{"compound": "In3Ga2AlP6", "space_group": "No. 115", "method": "PET-OMat-S (machine-learned potential)", "remark": "without LO-TO splitting", "highest zone-center phonon frequency [cm-1]": 421}
{"compound": "RuSi (ruthenium monosilicide)", "space_group": "No. 62", "measured": "RuSi (P213): band gap = 0.26 eV (electrical transport)", "method": "HSEsol", "calculated band gap [eV]": 0.00}
{"compound": "Ba2LuO3Br", "space_group": "No. 129", "method": "GAM", "mean electron effective mass [m_e]": 0.69}
{"compound": "Ti3Co2Cu", "space_group": "No. 164", "method": "PET-OMat-S (machine-learned potential)", "shear modulus (Hill average) [GPa]": 39.06, "Young's modulus (Hill average) [GPa]": 107.8, "elastic constant C11 [GPa]": 210.6, "elastic constant C12 [GPa]": 133.7, "elastic constant C13 [GPa]": 111.8, "elastic constant C33 [GPa]": 216.3}
{"compound": "ZrTaSnS6", "space_group": "No. 156", "method": "LDA", "density of states within about 0.2 eV of the Fermi level [states/eV per atom]": 0.275}
{"compound": "Ag2HgGeTe4", "space_group": "No. 121", "method": "HSE06", "formation energy [eV/atom]": -0.19}
{"compound": "Ge2TeSe4S2", "space_group": "C2", "system": "on the lattice of Sn2TeSe4S2", "method": "r2SCAN+rVV10", "remark": "without LO-TO splitting", "highest zone-center phonon frequency [cm-1]": 293}
{"compound": "LaAlTe2", "space_group": "No. 6", "system": "uniaxial [001] strain of -2.4%", "method": "GW (G0W0 from r2SCAN)", "calculated smallest direct gap [eV]": 0.809}